- BiSbS3 (space group R3m, No. 160), sheet, 2 layers: DFT (LDA) (remark: doubtful) conduction band minimum below the vacuum level 5.56 eV
- MgCuAl2 (space group Cmcm, No. 63), neutral aluminum self-interstitial (Al_i), 32-atom cell, from the pure elements: DFT (PBE) (remark: doubtful: it includes the strain energy of another functional's geometry) E_form 2.15 eV
- TiWSi4 (space group F222), (110) surface, 4.0 Å film: DFT (PBEsol) average DOS within approximately ±0.2 eV of the Fermi level 0.519 states/eV per atom
- ordered Ba0.5Sr0.5TiO3 (space group Cm, No. 8), neutral titanium vacancy defect (VTi) (site 1 of 2), 30-atom cell, from the pure elements: SevenNet-l3i5 (machine-learned potential) E_form 13.91 eV
- beta-trisilicon tetranitride (space group P63/m, No. 176), carbon-on-nitrogen substitution (CN) (site 1 of 2), 1 in 16: DFT (PBE) net spin magnetisation per cell 1 μB, highest spin moment of any atom 0.359 μB
- TaMoS4 (space group Cm, No. 8), sheet, 2 layers: PBE+D3(BJ) cleaving energy 0.63 J/m^2
- ordered Sn0.5Ge0.25Si0.25O2 (space group C2, No. 5), neutral antisite silicon on the tin sublattice (SiSn), 24-atom cell, from the pure elements: WC (remark: doubtful: it includes the strain energy of another functional's geometry) E_form -4.03 eV
- IrCu5Al6 (space group Pmmm, No. 47): r2SCAN+rVV10 average DOS within approximately ±0.4 eV of the Fermi level 0.217 states/eV per atom
- ordered Ga0.4Al0.6As (space group Cm, No. 8): DFT (r2SCAN) formation enthalpy -0.56 eV/atom
- TaWMo(110) slab (space group I4mm, No. 107), 11.2 Å film: PET-OMAD-S (machine-learned potential) surface formation energy 3.12 J/m^2
- zinc tungsten oxide (ZnWO4) (space group P2/c, No. 13), (001) face, 4.9 Å film: optB88-vdW (remark: doubtful: it includes the strain energy of another functional's geometry) surface formation energy 0.91 J/m^2
- ordered Sn0.25Si0.75 (space group R3m, No. 160), phosphorus-on-silicon substitution (PSi) (next to 3 Si and 1 Sn), under +3% of biaxial strain in the (0001) plane ({111} on the underlying cubic axes), 1 in 21: DFT (PBEsol) cell length a 4.156 angstrom, unit cell dimension c 19.46 angstrom, doped-site bond distance d_avg, averaged over the 4 nearest neighbours 2.531 angstrom, volumetric strain based on volume per atom -0.691 %
- Al3NAs2 (space group I-4m2), (100) surface, 7.5 Å film: DFT (PBE) IP 4.68 eV
- B2NP (space group R3m), (11-20) surface, 5.8 Å film: DFT (LDA) conduction band minimum below the vacuum level 4.49 eV
- CaAl2PbSi (space group P3m1): DFT (LDA) average DOS within approximately ±0.2 eV of the Fermi level 0.245 states/eV per atom
- ordered Sn0.5Si0.5O2(100) slab (space group P-421m, No. 113), 8.9 Å film: DFT (PBE) conduction band minimum below the vacuum level 5.58 eV
- AlBN2 (space group Cm, No. 8), under -0.5% of biaxial strain in the (001) plane (on the ordered crystal's own axes): HSE06@PBE calculated width of the largest electronic gap close to E_F 3.553 eV, calculated occupied-unoccupied gap 3.553 eV
- SrPt3O4 (space group Pm-3n, No. 223): DFT (PBE) mean atomic volume 13.0 A^3/atom
- ordered ZnS0.5Se0.5(010) slab (space group Cm, No. 8), 7.8 Å film: DFT (PBE) IP 5.79 eV
- zinc-blende CdTe (space group F-43m): PET-MAD-S 1.6 (machine-learned potential) mean atomic volume 35.2 A^3/atom [experimental value: volume 34.01 Å³/atom (diffraction)]
- tetragonal strontium titanium oxide: HSE03 calculated E_gap 3.03 eV [experimental value: band gap 3.22 eV (perovskite, single crystal, 8 K, photoluminescence)]
- PbSb2O3S3 (space group Cm, No. 8), tin-on-antimony substitution (SnSb), 1 in 6: HSE06@PBE calculated width of the largest electronic gap close to E_F 1.464 eV, calculated occupied-unoccupied gap 0.957 eV, net spin magnetisation per cell 1 μB, highest spin moment of any atom 0.225 μB
- A15 Nb3Pb (space group Pm-3n, No. 223): DFT (PBEsol) average DOS within approximately ±0.4 eV of the Fermi level 1.149 states/eV per atom
- ReSTe (space group R3m): PBE+D3(BJ) calculated E_gap 0.00 eV
- boron thiophosphate (BPS4) (space group I-4, No. 82): DFT (r2SCAN) cell length a 5.338 angstrom, unit cell dimension c 8.026 angstrom
- ordered In0.25Ga0.25Al0.5N(010) slab (space group Cm, No. 8), 8.1 Å film: DFT (PBEsol) mean nearest-neighbor separation 1.891 angstrom, separation of the film's two opposite outermost atomic planes 6.842 angstrom, minimum nearest-neighbour distance 1.801 angstrom
- InGaAlAs3 (space group Imm2, No. 44): DFT (PBE) hole eff. mass (directional harmonic avg.) 0.063 m₀
- VCoSi (space group F-43m, No. 216): DFT (r2SCAN) CBM effective mass 0.38 m₀
- MnP-type nickel monogermanide(100) slab, 8.1 Å film: DFT (PBE) work function φ 4.60 eV
- InBP2, (11-20) film, about 7 Å thick (on the ordered crystal's own axes): DFT (PBEsol) conduction band minimum below the vacuum level 4.48 eV
- δ-Al3Ni2(0001) slab, 9.8 Å film: DFT (PBE) surface formation energy 1.68 J/m^2
- ordered Mg0.5Zn0.5Se(11-20) slab (space group P3m1, No. 156), 6.2 Å film: PBE+D3(BJ) (remark: doubtful: it includes the strain energy of another functional's geometry) surface formation energy 0.59 J/m^2